Simulation summary

We ran GGA-PBEsol on Ta₂NbAu (space group P4/mmm, No. 123) and found that its density of states within about 0.4 eV of the Fermi level is 0.861 states/eV per atom.
When Hf₄ZnO₂S (space group P6̄m2, No. 187) is calculated with vdW-DF2, the density of states within about 0.2 eV of the Fermi level is 0.653 states/eV per atom.
When NbCoNiAl (space group F4̄3m, No. 216) (at 3 GPa) is calculated with HSE06, the calculated band gap is 0.00 eV.
When ordered Sn₀.₇₅Ge₀.₂₅S (space group Pm, No. 6) (cell parameters taken from Sn₃GeSe₄) is calculated with r2SCAN+rVV10, the lowest optical phonon at the zone centre (negative if imaginary) is 35.29 cm⁻¹.
We ran GGA-PBEsol on TiAu2 (space group I4/mmm) (-1.2% biaxial strain in the (100) plane) and found that its density of states within about 0.2 eV of the Fermi level is 0.604 states/eV per atom, its mean Fermi velocity is 1.955 10⁵ m/s, its spin polarisation near the Fermi level is 27.05 %, its largest spin moment on one atom is 0.210 μB, its energy relative to the unstrained cell is 1.351 meV/atom and its mean in-plane stress, positive in tension is -1.254 GPa.
We ran GGA-PBEsol on Ca₃GeO₅ (space group P4̄3m, No. 215) (remark: without LO-TO splitting) and found that its highest zone-center phonon is 758 cm-1.
When GeHf₂C₃ (space group P3m1, No. 156) is calculated with r²SCAN, the volume is 14.6 Å³/atom.
When SiGe (space group P-6m2) is calculated with GFN1-xTB (tight binding), the energy relative to the zinc blende structure is 6.51 meV/atom.
We ran GGA-PBEsol on In₃AlSb₂As₂ (space group R3m, No. 160) (-1.2% isotropic strain within the (0001) plane) and found that its density of states within about 0.2 eV of the Fermi level is 0.039 states/eV per atom, its energy relative to the unstrained cell is 2.771 meV/atom and its mean in-plane stress, positive in tension is -1.260 GPa.
We ran SCAN on Sr₂GaNbO₆ (space group I4/m, No. 87) and found that its volume is 12.2 Å³/atom.
When CaCuF6 (space group R-3) (-0.8% biaxial strain in the (0001) plane) is calculated with GGA-PBEsol, the lowest optical phonon at the zone centre (negative if imaginary) is 107.6 cm⁻¹.
We ran HSE06 on ZrSn₃O₈ (space group Pmmm, No. 47) and found that its calculated band gap is 3.38 eV.
We ran MS1 on ordered Nb₀.₅Ta₀.₅Al (space group Cmmm, No. 65) and found that its volume is 16.5 Å³/atom.
We ran r²SCAN on PbSn2ZnS4 (space group Cm) and found that its volume is 25.7 Å³/atom.
When black elemental phosphorus ([100]–[001] shear strain: +1.5%) is calculated with rVV10, the density of states within about 0.2 eV of the Fermi level is 0.022 states/eV per atom, the energy relative to the unstrained cell is 0.759 meV/atom and the shear stress is 0.794 GPa.
When argutite (germanium(IV) oxide) ([001]–[110] shear strain: +1.5%) is calculated with GGA-PBEsol, the lowest optical phonon at the zone centre (negative if imaginary) is 148.8 cm⁻¹, the mean electronic relative permittivity is 4.466 and the long-wavelength refractive index (mean over directions) is 2.113. When unstrained GeO2 (P42/mnm) is measured, the electronic permittivity is 4.1 (in the basal plane). When unstrained GeO2 (tetragonal, rutile, P42/mnm) is measured, the refractive index is 2.05.
We ran DD-r2SCANH on Ba2Ta2O7 (space group Imma) (+2.4% shear strain between [001] and [010]) and found that its calculated band gap is 5.24 eV.
When HfNbTa₂Ge₂ (space group Cmcm, No. 63) is calculated with GGA-PBEsol, the formation energy is -0.50 eV/atom.
We ran r²SCAN on Zr₅Si (space group R32, No. 155) and found that its density is 6.258 g/cm³, its mean distance to the nearest neighbour is 2.988 Å, its lattice constant a is 5.569 Å, its lattice constant c is 14.35 Å and its mean distance from the Zr site to its first shell of neighbours is 3.085 Å.
We ran PBEsol+D3(BJ) on ordered Mg₀.₅Zn₀.₅O (space group P4/mmm, No. 123) (+0.5% strain applied along the [110] axis) and found that its calculated smallest direct gap is 3.016 eV. When Mg0.5Zn0.5O (alloy, P63mc) is measured, the band gap is 4.5 eV (film).
When Rh5Ni (space group P4/mmm) (+2% uniaxial strain along [001]) is calculated with r²SCAN, the volume is 13.3 Å³/atom.
When monoclinic hafnium molybdate (space group C2/c, No. 15) (+1% isotropic strain within the (001) plane) is calculated with r²SCAN (remark: without LO-TO splitting), the highest zone-center phonon is 1026 cm-1.
We ran mBEEF on WTi₂Si₆ (space group C222, No. 21) and found that its calculated band gap is 0.00 eV.
We ran MS2 on Ga₂AlP₃ (space group I4̄m2, No. 119) (+1.5% isotropic strain within the (001) plane) and found that its calculated smallest direct gap is 1.975 eV.